First-principles data

## Pb2SnSe2Te in No. 44
vdW-DF-cx results
theoretical energy band gap: 0.00 eV

## ordered Sr0.25Ca0.75O in No. 12
PBE+D3 results
remark: doubtful
electron effective mass: 0.55 m_e

## KLaTi2O6 in Fm-3m
SevenNet-l3i5 (machine-learned potential) results
polycrystalline P-wave velocity: 7.710 km/s
S-wave velocity of the polycrystalline material: 4.374 km/s
θ_D from the mean sound velocity: 629.6 K

## rhombohedral BaTiO3, neutral Ti vacancy (V_Ti), 35-atom cell, from the pure elements
GGA-PBEsol results
formation energy: 14.32 eV

## MoSeTe in Cm
LDA results
remark: doubtful
electron effective mass: 0.61 m_e

## HfTaNbC3 (hafnium tantalum niobium carbide) in No. 107, Ti incorporated on the Nb sublattice (Ti_Nb), 1 in 5
r²SCAN results
cell length a: 3.194 Å
cell parameter along the c axis: 13.53 Å
average of the 6 shortest interatomic distances from the doping site: 2.236 Å
change in average atomic volume: -0.466 %

## SiO2 in No. 5, H incorporated on the O sublattice (H_O) (site 3 of 5), 1 in 16
GGA-PBEsol results
total spin moment m_s of the cell: 1 μB

## Li8SeS3O16 in No. 1
SevenNet-0 (machine-learned potential) results
S-wave velocity of the polycrystalline material: 2.684 km/s
θ_D from the mean sound velocity: 383.1 K

## Mo in Im-3m, (110) surface, 11.2 Å film
optB86b-vdW results
average DOS within approximately ±0.2 eV of the Fermi level: 0.844 states/eV per atom

## GaAlO3 (gallium aluminum oxide) in No. 155
GGA-PBE results
Voigt–Reuss–Hill shear modulus: 110.9 GPa
Hill-averaged Young's modulus: 283.8 GPa
stiffness matrix element C11: 394.9 GPa
stiffness matrix element C12: 158.0 GPa
stiffness matrix element C13: 112.4 GPa
stiffness matrix element C33: 378.5 GPa

## NaSb (sodium antimonide) in No. 14, (001) face, 16.4 Å film
PW91 results
theoretical energy band gap: 0.75 eV
experimental value: bulk NaSb (P21/c): band gap 0.82 eV

## Mn2IrAu in P4/mmm
MACE-MPA-0 (machine-learned potential) results
remark: not the ground state
Voigt–Reuss–Hill shear modulus: 57.80 GPa
Hill-averaged Young's modulus: 152.5 GPa
stiffness matrix element C11: 204.1 GPa
stiffness matrix element C12: 76.00 GPa
stiffness matrix element C13: 130.5 GPa
stiffness matrix element C33: 197.7 GPa

## NaAg2SbS4(100) in No. 121, 15.2 Å film
LDA results
surface energy per unit area: 0.43 J/m²

## sinoite (Si2N2O), (010) face, 8.2 Å film
HSE06@PBE results
theoretical direct band gap: 4.596 eV

## CdHgZnTe3 (cadmium mercury zinc telluride) in No. 44, neutral native Te interstitial (Te_i), 30-atom cell
GGA-PBE results
maximum change in position of a host atom: 1.029 Å

## ScAlGa2O6 (scandium aluminum gallium oxide) in No. 8
HSE03 results
theoretical energy band gap: 4.62 eV

## Sn2ZnO3 in C2/m
GGA-PBEsol results
electron effective mass: 0.43 m_e

## Ga6P5As in No. 146, Al incorporated on the Ga sublattice (Al_Ga) (site 3 of 4), 1 in 12
GGA-PBEsol results
remark: doubtful: it includes the strain energy of another functional's geometry
ΔE_sub: -0.38 eV

## MnTe2 (manganese telluride) in No. 205
GGA-PBEsol results
average DOS within approximately ±0.4 eV of the Fermi level: 0.867 states/eV per atom
spin polarization P close to the Fermi level: -78.69 %
highest spin magnetic moment among all atomic sites: 1.179 μB
experimental value: ordered moment 4.28 μB (for Mn, at 4 K)

## chalcopyrite CuInSe2(110) in No. 122, 6.2 Å film
PW91 results
remark: doubtful: it includes the strain energy of another functional's geometry
surface energy per unit area: 0.32 J/m²

## BaAg2SnSe4 in I222, (010) surface, 3.7 Å film
GGA-PBEsol results
theoretical direct band gap: 1.880 eV

## IrSbTe in Pca21, (100) surface, 12.8 Å film
PET-OMAD-S+D3(BJ) (machine-learned potential) results
surface energy per unit area: 1.71 J/m²

## KInS2 (potassium indium sulfide) in No. 122, (110) face, 5.1 Å film
HSE06@PBE results
theoretical direct band gap: 3.805 eV

## Co-Ni compound CoNi in No. 166, (10-10) face, 4.9 Å film
GGA-PBEsol results
average DOS within approximately ±0.2 eV of the Fermi level: 1.399 states/eV per atom
spin polarization P close to the Fermi level: -77.45 %
highest spin magnetic moment among all atomic sites: 1.862 μB